According to HSE06, monoclinic NbHgO3 (C2/m) has a volume of 18 Å³/atom.

At the HSE06 level, NaZrTeSe (R3m) shows a volume of 25 Å³/atom.

At the r2SCAN level, orthorhombic CoTcTi (Ima2) shows a volume of 13 Å³/atom.

According to r2SCAN, tetragonal Zr2ScTe (I-4) has a volume of 23 Å³/atom.

According to r2SCAN+rVV10, monoclinic ordered ZrSe1.5S1.5 (Pm) has a volume of 23 Å³/atom.

According to r2SCAN, rhombohedral Be2OsSi2 (R-3m) has a volume of 11 Å³/atom.

At the r2SCAN level, hexagonal VS (vanadium monosulfide) (P6_3/mmc) shows a volume of 16 Å³/atom. In experiments on VS (P63/mmc), the volume is 14.21 Å³/atom (diffraction).

At the r2SCAN level, Ru2B3 (R-3m) shows a volume of 9 Å³/atom. In experiments on Ru2B3 (P63/mmc), the volume is 9.36 Å³/atom (diffraction).

At the r2SCAN level, tetragonal YLaO2Se (I4mm) shows a volume of 19 Å³/atom.

At the LDA level, orthorhombic RhYGe (Pnma) shows a volume of 18 Å³/atom.

According to PBE, tetragonal ZrMg2Li (P4/mmm) has a volume of 21 Å³/atom.

According to r2SCAN, rhombohedral OsLi2Si (R-3m) has a volume of 13 Å³/atom.